DFT results

We ran hybrid DFT (HSE06) on cubic GaRhFeZr (F$\bar{4}$3m) (at 9 GPa) (remark: without LO-TO splitting) and found that its highest phonon wavenumber at q = 0 (without LO–TO splitting) is 269 cm^-1. When BaAu3Ga2 (P6/mmm) is calculated with DFT-PBEsol, the ρλ perpendicular to the c-axis is 17.10 10⁻¹⁶ Ω m², the c-axis resistivity–mean free path product is 7.909 10⁻¹⁶ Ω m², the Poisson's ratio (Hill) is 0.355, the longitudinal wave velocity of the polycrystalline aggregate is 3.248 km/s, the transverse sound velocity v$_t$ of the polycrystalline aggregate is 1.540 km/s and the Θ$_D$ (elastic) is 186.6 K. We ran DFT-PBEsol on cubic Cd$_4$SO$_3$ (P$\bar{4}$3m) and found that its theoretical electronic band gap is 0.00 eV. We ran hybrid DFT (HSE06) on orthorhombic ordered Si$_{0.5}$Ge$_{0.5}$ (Fmmm) (-1.5% biaxial strain in (001), no Poisson relaxation) and found that its theoretical direct band gap is 0.740 eV. We ran DFT (r2SCAN) on tetragonal FeLaBaO$_4$ (I4mm) and found that its N(E) within ~0.2 eV of E$_F$ is 0.183 states/eV per atom, its near-E$_F$ spin polarization is -68.97 % and its maximum local spin moment is 3.836 μB. We ran SevenNet-0 (machine-learned potential) on trigonal BiMgCsBr$_6$ (P312) and found that its elastic constant C$_{44}$ is 4.53 GPa, its Poisson's ratio (Hill) is 0.323, its longitudinal wave velocity of the polycrystalline aggregate is 2.126 km/s, its transverse sound velocity v$_t$ of the polycrystalline aggregate is 1.086 km/s and its Θ$_D$ (elastic) is 104.2 K. When ordered RbTa0.5Nb0.5O3 (R3m) (in the unit cell of K2TaNbO6) is calculated with TASK, the theoretical direct band gap is 2.859 eV. When tetragonal NbTiSc$_2$Ge$_2$ (P$\bar{4}$m2) is calculated with LAK, the E$_f$ is -0.69 eV atom⁻¹. We ran DFT (LDA) on rhombohedral ordered In$_{0.5}$Al$_{0.5}$Sb (R3m) and found that its lowest ω$_{opt}$(Γ) (< 0 if imaginary) is 30.01 cm^-1. We ran MACE-MPA-0 (machine-learned potential) on Zn2SSe (I-42d) (+1% biaxial strain in the (110) plane) (remark: without LO-TO splitting) and found that its highest phonon wavenumber at q = 0 (without LO–TO splitting) is 279 cm^-1. We ran DFT-PBEsol on KLaSnF6 (P3) and found that its compression modulus is 52 GPa. We ran DFT (LDA) on orthorhombic ordered W$_{0.5}$Mo$_{0.5}$ (Cmmm) and found that its N(E) within ~0.2 eV of E$_F$ is 0.557 states/eV per atom and its mean Fermi speed is 7.822 10⁵ m/s. We ran DFT-PBEsol on rhombohedral AlPdMo$_3$Ti$_3$ (R3) and found that its N(E) within ~0.2 eV of E$_F$ is 1.062 states/eV per atom, its Hill shear modulus is 84.39 GPa, its aggregate Young's modulus Y (VRH) is 220.5 GPa, its elastic constant C$_{11}$ is 299.0 GPa, its elastic constant C$_{12}$ is 135.6 GPa and its elastic constant C$_{13}$ is 139.3 GPa. When orthorhombic In$_4$AuNiCa$_2$ (Amm2) is calculated with DFT (r2SCAN), the N(E) within ~0.2 eV of E$_F$ is 0.367 states/eV per atom. When stannite-type CuMn2InSe4 (I-42m) (-0.75% biaxial strain in the (001) plane) is calculated with DFT-PBEsol, the lowest ω$_{opt}$(Γ) (< 0 if imaginary) is 53.81 cm^-1. We ran hybrid DFT (HSE06) on monoclinic Y$_2$MgF$_8$ (C2/m) (uniaxially strained by +3% along [010], zero transverse strain) and found that its theoretical electronic band gap is 9.47 eV. We ran DFT-PBEsol on SrCu2O3 (Cmmm) (at 15 GPa) and found that its N(E) within ~0.4 eV of E$_F$ is 0.292 states/eV per atom and its frequency of the highest optical mode at Γ in the computed cell is 669.2 cm^-1. We ran hybrid DFT (HSE06) on LiInS2 (I4/mcm) and found that its theoretical electronic band gap is 2.81 eV. Experimentally, LiInS2 (orthorhombic wurtzite-type (beta-NaFeO2 type), Pna21) has a band gap of 3.57 eV (single crystal, 300 K, optical absorption edge). We ran WC on orthorhombic Lu$_2$S$_2$Te (Immm) and found that its V/N is 27.2 Å^3/atom. We ran rigid-ion Morse (force field) on orthorhombic TiGeO$_4$ (Cmmm) and found that its V/N is 9.9 Å^3/atom. We ran r2SCAN+D3(BJ) on γ-InSe (R3m) (+1.5% shear strain between [1-100] and [0001]) and found that its strain energy per atom is 0.203 meV atom⁻¹ and its shear stress is 0.148 GPa. We ran DFT (r2SCAN) on YCN2F (Cmcm) and found that its compression modulus is 92 GPa. We ran DFT (r2SCAN) on Sc6Ga2N (Fm-3m) (+1% biaxial strain in the (001) plane) and found that its V/N is 19.0 Å^3/atom. We ran DFT (r2SCAN) on trigonal HfSrP$_2$O$_8$ (P$\bar{3}$m1) and found that its E$_f$ is -3.06 eV atom⁻¹. We ran SevenNet-0 (machine-learned potential) on YV2Ge2 (I4/mmm) and found that its compression modulus is 109 GPa. We ran r2SCAN+rVV10 on Cd3SnTe4 (R-3m) (on the lattice of Pb3SnTe4) and found that its N(E) within ~0.2 eV of E$_F$ is 0.183 states/eV per atom. We ran DFT-PBEsol on orthorhombic-I HfO$_2$ (Pbca) and found that its static dielectric constant ε$_0$ is 21.4. As measured, HfO2 (phase not stated) has a static permittivity of 25 (298 K). We ran DFT-PBEsol on hexagonal BeNaP (P$\bar{6}$m2) and found that its elastic constant C$_{13}$ is 5.57 GPa, its elastic constant C$_{33}$ is 74.41 GPa, its elastic constant C$_{44}$ is 13.77 GPa, its Poisson's ratio (Hill) is 0.231, its longitudinal wave velocity of the polycrystalline aggregate is 7.015 km/s and its transverse sound velocity v$_t$ of the polycrystalline aggregate is 4.148 km/s. When tetragonal Pd$_2$CoFeP$_2$ (P$\bar{4}$m2) is calculated with DFT (r2SCAN), the N(E) within ~0.4 eV of E$_F$ is 0.524 states/eV per atom. We ran DFT (r2SCAN) on monoclinic ZnHgMgSe$_3$ (Cm) and found that its ⟨d⟩ from the Se site to its 4 NNs is 2.569 angstrom. When Zr2TaIn (P4/mmm) is calculated with DFT-PBEsol, the elastic constant C$_{13}$ is 98.92 GPa, the elastic constant C$_{33}$ is 136.9 GPa, the elastic constant C$_{44}$ is 70.40 GPa, the direction-averaged ω$_p$ is 4.350 eV, the ħω_p,ab is 4.926 eV and the ħω_p,c is 2.867 eV. We ran DFT (r2SCAN) on cubic PbNi$_2$O$_4$ (Fd$\bar{3}$m) and found that its lowest ω$_{opt}$(Γ) (< 0 if imaginary) is 103.5 cm^-1.